First-principles data

According to r2SCAN, RhIrO4 (space group Cmmm, orthorhombic) has a ρ_calc of 9.47 g/cc, a formation energy with respect to competing phases of -8 meV per atom, a cohesive energy per atom of 4.97 eV per atom and a density of states at the Fermi level of 0.43 per eV per atom.
According to r2SCAN+rVV10, Ba3V2O5I2 (space group I4/mmm, tetragonal) has a shear modulus of 30 GPa and a Young's modulus of elasticity of 74 GPa.
At the r2SCAN+U level, FeSc4Al3O12 (space group P-6m2) shows a theoretical E_g of 2.31 eV.
According to r2SCAN+rVV10, Ba2Pb (space group Fm-3m) has a mean atomic volume of 49.8 Å3/atom.
At the r2SCAN+rVV10 level, Rb3AuPb4 (space group Pmmn, orthorhombic) shows a net magnetization of 0.00 Bohr magnetons per atom.
At the PBE level, Zr3Al (space group Pm-3n, cubic) shows a mean atomic volume of 21.3 Å3/atom. In experiments on Zr3Al (Pm-3m), the volume is 21.18 Å³/atom (diffraction).
According to r2SCAN, Na2ZnSnS4 (space group I-42m) has an E_f of -0.95 eV per atom.
At the PBE level, Ag3VO4 (space group C2/c, monoclinic) shows a ρ_calc of 5.92 g/cc, a formation energy with respect to competing phases of -24 meV per atom and a cohesive energy per atom of 4.30 eV per atom.
At the r2SCAN level, KZn4As3 (space group P4/mmm, tetragonal) shows a net magnetization of 0.00 Bohr magnetons per atom.
According to r2SCANh, BaPa2O6 (space group P63/mcm, hexagonal) has an E_f of -3.74 eV per atom.
According to r2SCAN+rVV10, nitratine (NaNO3) (space group R-3c) has a mean atomic volume of 11.8 Å3/atom. Measurements on it find a volume of 12.50 Å³/atom (diffraction).
At the PBE level, VFe2B2 (space group Pmmn, orthorhombic) shows a maximum on-site magnetic moment of 2.48 μ_B, a magnetic polarization J of 1.15 T, a magnitude of the spin polarisation P at the Fermi energy of 1 % and a lowest energy among non-FM spin configurations, referenced to FM of 0.0 meV per magnetic atom.
According to PBE, Li2TiO3 (space group Cmc21) has a mean atomic volume of 11.4 Å3/atom. As measured, Li2TiO3 (C2/c) has a volume of 8.86 Å³/atom (diffraction).
At the HSE06 level, IF3 (space group Pnma, orthorhombic) shows a theoretical E_g (direct) of 3.60 eV.
At the r2SCAN+rVV10 level, BeGeF4 (space group P-1, triclinic) shows a ρ_calc of 3.41 g/cc and a cohesive energy per atom of 4.75 eV per atom.
At the r2SCAN+rVV10 level, Li3MoO4(OH) (space group R3m, rhombohedral) shows a mean atomic volume of 13.9 Å3/atom.
At the r2SCAN level, LuThPd (space group Pnma, orthorhombic) shows an E_f of -0.51 eV per atom.
At the r2SCAN level, YMn2Ru4Si2 (space group I4/mmm) shows a net magnetization of 0.00 Bohr magnetons per atom.
At the r2SCAN0 level, MgSiO2(OH)2 (space group Pm) shows a theoretical E_g (direct) of 8.51 eV, a ρ_calc of 3.46 g/cc and a formation energy with respect to competing phases of 145 meV per atom. In experiments on MgSiO2(OH)2 (phase H, Pnnm), the density is 3.466 g/cm³.
At the PBEsol level, Th2OsN4 (space group I4/mmm, tetragonal) shows a ρ_calc of 11.77 g/cc and a density of states at the Fermi level of 0.38 per eV per atom.
According to r2SCAN+rVV10, K3Cu8S8 (space group C2/m, monoclinic) has a theoretical E_g of 0.00 eV.
According to r2SCAN+U, K6Ni5Mn6O21(O2) (space group P1) has a mean atomic volume of 12.7 Å3/atom.
At the r2SCAN level, Fe7PtN (space group I-4m2) shows a maximum on-site magnetic moment of 3.04 μ_B, a magnetic polarization J of 2.26 T, a magnitude of the spin polarisation P at the Fermi energy of 53 % and a lowest energy among non-FM spin configurations, referenced to FM of 111 meV per magnetic atom.
According to r2SCAN+rVV10, BaH2BO3(OH) (space group P21) has a mean atomic volume of 9.4 Å3/atom.